First-principles data

With optB86b-vdW, we obtain for an ultrathin sheet of CoPdBr4 a calculated energy gap of 0.00 eV. With LDA, we obtain for LaMnSbO (space group P4/nmm) (remark: not the ground state) an electronic density of states near the Fermi level (within about 0.2 eV) of 0.838 states/eV per atom, a spin polarization around the Fermi energy of -1.31 % and a maximum site-projected spin moment of 3.080 μB. Measurements on LaMnSbO (P4/nmm) find an ordered moment of 3.45 μB (for Mn, 1.5 K, neutron powder diffraction). With LDA, we obtain for orthorhombic ordered Hf0.5Ti1.5VN3 (space group Pmm2, No. 25) an atomic volume of 9.3 Å³ per atom. With PBE, we obtain for monoclinic Rb4P3Br3 (space group Cm, No. 8) a formation energy per atom of -0.96 eV per atom.